First-principles data

Compound & Space group & System & Theory & Remark & Result & experiment \\
\hline
HfPtS₄ & P2/m & -0.8% isotropic strain within the (001) plane & GGA-PBEsol & doubtful: the k-points may have missed a band edge, or a crossing of bands & conduction-band effective mass 0.39 m_0 & - \\
Na2CdGeO4 & I-4m2 & at 3 GPa & HSE06@PBE & - & theoretical Eg^dir 3.284 eV & - \\
Sr₂HfRuO₆ & I4/m & -2% isotropic strain within the (100) plane & GGA-PBE & - & volume 12.8 A^3/atom & - \\
Mn₂CoAuGe₂ & P6̄m2 & - & GGA-PBEsol & not the ground state & electronic DOS in a window of about ±0.2 eV centered on the Fermi energy 0.805 states/eV per atom; spin polarisation near the Fermi level -14.46 %; largest local magnetic moment (spin contribution) 2.912 μ_B & - \\
CaCu5-type LaCo₅ & P6/mmm & +2% isotropic strain within the (0001) plane & CHGNet 0.3.0 (machine-learned potential) & - & volume 14.8 A^3/atom & unstrained LaCo5 (P6/mmm): volume = 14.96 Å³/atom (diffraction) \\
NaClF₂ & R3̄m & - & GW (G₀W₀@PBE) & - & theoretical Eg^dir 7.480 eV & - \\
Pt₃As₂Se₂ & I2₁3 & - & GGA-PBE & - & volume 19.7 A^3/atom & - \\
ZnS & P6₃mc & -1.6% isotropic strain within the (0001) plane & GGA-PBEsol & - & conduction-band effective mass 0.17 m_0 & unstrained ZnS (phase not stated): electron mass = 0.28 m_e (at Γ) \\
BaPbSn₂O₆ & P4/mmm & - & SevenNet-l3i5 (machine-learned potential) & - & volume 14.4 A^3/atom & - \\
In2ClBr & - & sheet & GGA-PBE & - & directionally averaged hole effective mass (harmonic mean) 0.448 m_0 & - \\
CdHgSe₂ & P3m1 & -3% isotropic strain within the (112̄0) plane & GGA-PBEsol & - & a 4.274 angstrom; c 6.850 angstrom; density 6.993 g/cm^3; mean distance to the closest neighbouring atom 2.620 angstrom; shortest bond length from Se to its first coordination sphere 2.614 angstrom; d_max from Se to its first coordination shell 2.650 angstrom & - \\
Sc2In3AlN6 & Pmm2 & at 4 GPa & GGA-PBEsol & - & a 3.153 angstrom; cell length b 4.512 angstrom; c 9.493 angstrom; density 6.706 g/cm^3; mean distance to the closest neighbouring atom 2.186 angstrom & - \\
W₂MoO₉ & Cmmm & -1.5% [010] uniaxial strain & GGA-PBE & doubtful: the gap is so narrow that the bands may be inverted & conduction-band effective mass 0.23 m_0 & - \\
NbWS₂Te₂ & - & ultrathin sheet, biaxially strained in plane by +0.5% & r²SCAN & doubtful & work function 4.94 eV & - \\
SnSi₇C₈ & P3m1 & -2.4% isotropic strain within the (0001) plane & r2SCAN+SOC & - & conduction-band effective mass 0.39 m_0 & - \\
cubic perovskite BaHfS₃ & - & - & MACE-MPA-0 (machine-learned potential) & - & G_Hill 37.27 GPa; polycrystalline Young's modulus (Hill) 94.82 GPa; ΔE relative to P4mm 0.00 meV atom⁻¹; Poisson's ratio (Hill) 0.272; polycrystalline longitudinal sound velocity 4.657 km s⁻¹; polycrystalline transverse sound velocity 2.605 km s⁻¹ & - \\